Calculated properties

With DFT-PBEsol, we obtain for CsCl-type nickel titanium (at 9 GPa) a unit-cell edge length a of 2.922 Å, a calculated density of 7.092 g/cc, an average nearest-neighbour interatomic distance of 2.531 Å and an average of the 8 shortest interatomic distances from the Ni site of 2.531 Å. Measurements on TiNi (austenite, Pm-3m) at ambient pressure find a density of 6.45 g/cm³. Measurements on TiNi (B2, Pm-3m) at ambient pressure find a = 3.01 Å (approximate value, 50 at.% Ni).
With DFT-PBE, we obtain for tetragonal HfZr2SiO8 (#82) (at 10 GPa) a unit-cell edge length a of 4.922 Å, a c-axis length of 10.32 Å, a calculated density of 6.866 g/cc, an average nearest-neighbour interatomic distance of 1.876 Å, a shortest Si nearest-neighbour distance of 1.666 Å and a longest Si–X distance (X = first-shell neighbor) of 1.666 Å.
Calculations on orthorhombic ZrWSi2 (#47) (at 3 GPa) with DFT (r2SCAN) yield a unit-cell edge length a of 3.513 Å, a cell parameter along the b axis of 3.888 Å, a c-axis length of 4.608 Å, a calculated density of 8.739 g/cc, an average nearest-neighbour interatomic distance of 2.620 Å and a shortest Si nearest-neighbour distance of 2.620 Å.
With DFT-PBEsol, we obtain for CaSn3Se2S2 (P4/mmm) (+1% biaxial strain in the (001) plane) a unit-cell edge length a of 5.891 Å, a c-axis length of 5.824 Å, a calculated density of 5.079 g/cc, an average nearest-neighbour interatomic distance of 2.912 Å, a shortest Ca nearest-neighbour distance of 2.912 Å and a longest Ca–X distance (X = first-shell neighbor) of 2.946 Å.
With DFT-PBE, we obtain for rhombohedral BiFeO3 (R3c) a unit-cell edge length a of 5.629 Å, a c-axis length of 14.03 Å, a calculated density of 8.096 g/cc, an average nearest-neighbour interatomic distance of 2.033 Å, a shortest O nearest-neighbour distance of 1.967 Å and a longest O–X distance (X = first-shell neighbor) of 2.496 Å. Experiment gives BiFeO3 (R3c) a = 5.581, c = 13.876 Å (rhombohedral perovskite, powder, calcined at 800 C, multiphase sample, XRD Rietveld) and a density of 8.33 g/cm³ (rhombohedral R3c, powder, X-ray density, XRD Rietveld).
Calculations on monoclinic ordered CuIn0.75Ga0.25O2 (#10) with DFT-PBEsol yield a unit-cell edge length a of 5.594 Å, a cell parameter along the b axis of 3.222 Å, a c-axis length of 11.52 Å, a calculated density of 6.367 g/cc, an average nearest-neighbour interatomic distance of 1.903 Å and a conventional unit cell angle β of 90.30 degrees.
With DFT-PBE, we obtain for CrB-type yttrium monosilicide a unit-cell edge length a of 4.280 Å, a cell parameter along the b axis of 10.56 Å, a c-axis length of 3.837 Å, a calculated density of 4.481 g/cc, an average nearest-neighbour interatomic distance of 2.728 Å and a minimum distance from Y to any other atom of 2.954 Å. In experiments on it, a = 4.25 Å (on the paper's own axes) and the density is 4.53 g/cm³ (X-ray).
With DFT (LDA), we obtain for tetragonal SrRu2SnO6 (#123) (at 8 GPa) a unit-cell edge length a of 3.836 Å, a c-axis length of 7.627 Å, a calculated density of 7.463 g/cc and an average nearest-neighbour interatomic distance of 2.067 Å.
With DFT (LDA), we obtain for rhombohedral AsRuO3 (#160) a unit-cell edge length a of 5.532 Å, a c-axis length of 7.057 Å, a calculated density of 5.966 g/cc, an average nearest-neighbour interatomic distance of 1.885 Å, a shortest Ru nearest-neighbour distance of 1.977 Å and a longest Ru–X distance (X = first-shell neighbor) of 2.038 Å.
With DFT-PBEsol, we obtain for Pb2FeNbO6 (Pmm2) (no spin) a unit-cell edge length a of 3.926 Å, a cell parameter along the b axis of 7.767 Å, a c-axis length of 3.953 Å, a calculated density of 9.081 g/cc and an average nearest-neighbour interatomic distance of 2.042 Å. As measured, PbNb0.5Fe0.5O3 (alloy, rhombohedral perovskite, R3m) has a density of 8.47 g/cm³ (ceramic, 298 K, X-ray density, X-ray diffraction).
With DFT-PBEsol, we obtain for hexagonal HfSiC2 (#186) a unit-cell edge length a of 3.342 Å, a c-axis length of 10.73 Å, a calculated density of 7.380 g/cc and an average nearest-neighbour interatomic distance of 1.945 Å.
With DFT-PBE, we obtain for beta-silicon nitride (started as P63/m) a unit-cell edge length a of 7.661 Å, a c-axis length of 2.925 Å, a calculated density of 3.134 g/cc, an average nearest-neighbour interatomic distance of 1.744 Å and a minimum distance from Si to any other atom of 1.742 Å. As measured, Si3N4 (P63/m) has a = 7.608, c = 2.911 Å (β) and a density of 3190 kg/m³ (β, theoretical pore-free density).
With DFT-PBEsol, we obtain for Li4YTaO6 (C2) a unit-cell edge length a of 5.284 Å, a cell parameter along the b axis of 9.162 Å, a c-axis length of 5.369 Å, a calculated density of 5.377 g/cc, an average nearest-neighbour interatomic distance of 2.044 Å and a conventional unit cell angle β of 110.7 degrees.
With DFT-PBEsol, we obtain for tetragonal Fe9CoPd2 (#123) (+1.5% biaxial strain in the (001) plane) a unit-cell edge length a of 4.055 Å, a c-axis length of 8.763 Å, a calculated density of 8.923 g/cc, an average nearest-neighbour interatomic distance of 2.479 Å, a shortest Pd nearest-neighbour distance of 2.522 Å and a longest Pd–X distance (X = first-shell neighbor) of 3.059 Å.
Calculations on orthorhombic Co3Ni5B4 (#38) (-2% biaxial strain in the (001) plane) with DFT-PBE yield a unit-cell edge length a of 4.151 Å, a cell parameter along the b axis of 6.889 Å, a c-axis length of 7.162 Å, a calculated density of 8.328 g/cc, an average nearest-neighbour interatomic distance of 2.062 Å and a shortest B nearest-neighbour distance of 1.945 Å.
Calculations on hexagonal ordered Pt2Sn1.5Si1.5 (#187) with DFT-PBE yield a unit-cell edge length a of 4.167 Å, a c-axis length of 12.94 Å, a calculated density of 10.42 g/cc and an average nearest-neighbour interatomic distance of 2.619 Å.
With PBE+U, we obtain for Na4CuNiF8 (I4/mcm) a unit-cell edge length a of 5.674 Å and a c-axis length of 23.45 Å.
With DFT (r2SCAN), we obtain for hexagonal MgZnGeSb2 (#187) (at 0.5 GPa) a unit-cell edge length a of 4.234 Å, a c-axis length of 16.81 Å, a calculated density of 5.164 g/cc, an average nearest-neighbour interatomic distance of 2.650 Å, a shortest Zn nearest-neighbour distance of 2.477 Å and a longest Zn–X distance (X = first-shell neighbor) of 2.638 Å.
With PBE+D3(BJ), we obtain for trigonal ordered MoSSe0.5Te0.5 (#156) (-2% uniaxial strain along [11-20]) a unit-cell edge length a of 3.252 Å, a c-axis length of 12.65 Å, a calculated density of 6.712 g/cc, an average nearest-neighbour interatomic distance of 2.489 Å, a shortest S nearest-neighbour distance of 2.413 Å and a longest S–X distance (X = first-shell neighbor) of 2.432 Å.
With DFT-PBE, we obtain for monoclinic Ga2Al2GeO8 (#12) (+1.2% uniaxial strain along [001]) a unit-cell edge length a of 12.28 Å, a cell parameter along the b axis of 2.998 Å, a c-axis length of 9.494 Å, a calculated density of 4.590 g/cc, an average nearest-neighbour interatomic distance of 1.827 Å and a shortest O nearest-neighbour distance of 1.768 Å.
Calculations on trigonal Sc2GaN3 (#164) with DFT-PBEsol yield a unit-cell edge length a of 3.128 Å, a c-axis length of 7.503 Å, a calculated density of 5.267 g/cc, an average nearest-neighbour interatomic distance of 2.185 Å, a shortest N nearest-neighbour distance of 2.157 Å and a longest N–X distance (X = first-shell neighbor) of 2.227 Å.
Calculations on monoclinic MgCu2TiO4 (#12) with DFT-PBE yield a unit-cell edge length a of 11.62 Å, a cell parameter along the b axis of 3.061 Å, a c-axis length of 5.331 Å, a calculated density of 4.673 g/cc, an average nearest-neighbour interatomic distance of 1.889 Å and a conventional unit cell angle β of 99.24 degrees.
With PBE+U, we obtain for hexagonal Gd2Re3Os (#194) a unit-cell edge length a of 5.331 Å and a c-axis length of 9.184 Å.
Calculations on body-centered cubic gold with DFT (LDA) yield a unit-cell edge length a of 3.234 Å.
With DFT-PBE, we obtain for tetragonal Pr7Fe4InGe12 (#83) a unit-cell edge length a of 10.70 Å and a c-axis length of 4.372 Å.
Calculations on Pd2CoNiGe2 (P-6m2) with DFT-PBEsol yield a unit-cell edge length a of 4.068 Å, a c-axis length of 5.417 Å, a calculated density of 10.17 g/cc and an average nearest-neighbour interatomic distance of 2.465 Å.
With PBE+U, we obtain for tetragonal Cs2KCoF5 (#127) a unit-cell edge length a of 7.837 Å and a c-axis length of 6.777 Å.
Calculations on monoclinic Ba2Cr2SiO7 (#4) with PBE+U yield a unit-cell edge length a of 5.580 Å, a cell parameter along the b axis of 8.267 Å, a c-axis length of 8.507 Å and a conventional unit cell angle β of 91.40 degrees.
With DFT-PBE, we obtain for Cd3SSeTe (P1) (Cm order with 71% unlike pairs) a unit-cell edge length a of 4.419 Å, a cell parameter along the b axis of 6.234 Å, a c-axis length of 7.654 Å, a calculated density of 5.232 g/cc and an average nearest-neighbour interatomic distance of 2.642 Å.
With PBE+U, we obtain for monoclinic Rb3CoO3 (#14) a unit-cell edge length a of 6.772 Å, a cell parameter along the b axis of 11.62 Å, a c-axis length of 7.556 Å and a conventional unit cell angle β of 102.3 degrees.
With DFT-PBEsol, we obtain for a 2D slab of AsNbSe4 a unit-cell edge length a of 3.450 Å, a cell parameter along the b axis of 6.320 Å, an average nearest-neighbour interatomic distance of 2.527 Å and a distance between the outermost atomic planes of 3.413 Å.
With DFT-PBEsol, we obtain for rhombohedral perovskite caesium germanium iodide (-0.5% biaxial strain in the (11-20) plane) a unit-cell edge length a of 8.245 Å, a c-axis length of 10.45 Å, a calculated density of 4.728 g/cc, an average nearest-neighbour interatomic distance of 3.036 Å, a shortest I nearest-neighbour distance of 2.764 Å and a longest I–X distance (X = first-shell neighbor) of 2.766 Å. Experimentally, unstrained CsGeI3 (R3m) has a = 8.358, c = 10.61 Å (293 K, diffraction).